Computed values

Q: What does rev-vdW-DF2 give for WMoTe4 [P-6m2] (+3% biaxial strain in the (0001) plane, other dimensions held)?
A: The lowest optical phonon frequency at Γ (imaginary shown as negative) is 20.66 1/cm.

Q: What does DFT (PBEsol) give for MgZn3O4 [Pmm2] (+1.6% uniaxial strain along [100])?
A: The total energy per atom referenced to zero strain is 0.945 meV per atom and the uniaxial stress (tension positive) is 1.414 GPa.

Task: estimate the MACE-MPA-0 (machine-learned potential) result for Hf2TiMoSi2 [P21/m].
Answer: ΔE_f -0.72 eV/atom

Measurements on Bi2CuO4 (P4/ncc) find a volume of 14.96 Å³/atom (30 K, diffraction).
Task: estimate the PBE+D3(BJ) result for Bi2CuO4 [I4/mmm].
Answer: volume 14.1 Å³/atom

Task: estimate the r²SCANh result for Ca3AsBi [Pm-3m].
Answer: calculated minimum direct band gap 0.827 eV

Task: estimate the optB88-vdW result for Ba2TiSnO6 [P4/mmm] (+0.8% biaxial strain in the (001) plane).
Answer: volume 13.8 Å³/atom

Q: What does GW (G₀W₀@PBE) give for cubic perovskite KZnF3 (-2.4% uniaxial strain along [001], other dimensions held)?
A: The calculated minimum direct band gap is 8.649 eV.

Task: estimate the SevenNet-0 (machine-learned potential) result for PbSrHfZrO6 [F-43m].
Answer: ΔE_f -2.91 eV/atom